1. cubic ZnNi3S4 [P-43m, #215]: DFT (PBEsol) volume 15.8 Å³ per atom
2. orthorhombic W2IrPt [Pmmm, #47]: DFT (r2SCAN) volume 15.1 Å³ per atom
3. β-SrSi2 [I41/amd, #141]: r2SCAN+D3(BJ) volume 22.3 Å³ per atom [observed: volume = 22.63 Å³/atom (diffraction)]
4. Na2AgAuS2 [P-6m2]: PET-OMat-S (machine-learned potential) volume 21.5 Å³ per atom
5. orthorhombic Ag2GeTe3 [Cmc21, #36], biaxial ε∥ = -3%, (100) plane: DFT (r2SCAN) volume 30.4 Å³ per atom
6. monoclinic C [C2/m, #12], uniaxial [100] strain of -1%: DFT (r2SCAN) volume 6.0 Å³ per atom [observed: unstrained C (Fd-3m): volume = 5.67 Å³/atom (diffraction)]
7. orthorhombic Ca2MgSe3 [Immm, #71]: PET-OMat-S (machine-learned potential) volume 24.7 Å³ per atom
8. tetragonal LaAu6Si2 [P4/mmm, #123], biaxial ε∥ = -1.6%, (001) plane: DFT (r2SCAN) volume 18.6 Å³ per atom
9. tetragonal MgHgGe2P4 [I-4, #82], uniaxial [001] strain of +1.2%: TM volume 22.0 Å³ per atom
10. cubic RuAl2 [Fm-3m, #225]: DFT (LDA) volume 16.0 Å³ per atom
11. Zn3SeTe2 [C222], -0.75% biaxial strain in the (001) plane: Stillinger-Weber (force field) (remark: doubtful: it relaxed to a cell whose proportions differ from the given one's by over 8%) volume 24.7 Å³ per atom
12. TiFe2Zn [P4/mmm]: DFT (r2SCAN) (remark: doubtful) volume 13.2 Å³ per atom
13. RhNiCu2Al4 [Immm]: DFT (r2SCAN) volume 12.7 Å³ per atom
14. orthorhombic MgCdSe2 [Amm2, #38], biaxial ε∥ = +0.5%, (100) plane: SOGGA volume 28.0 Å³ per atom
15. orthorhombic NaAuO2 [Cmcm, #63], uniaxial [010] strain of +1%: PET-OMat-S (machine-learned potential) volume 16.1 Å³ per atom
16. ZrTa3Pt2Ge4 [Cm], +0.5% uniaxial strain along [001]: PET-OMAD-S (machine-learned potential) volume 16.6 Å³ per atom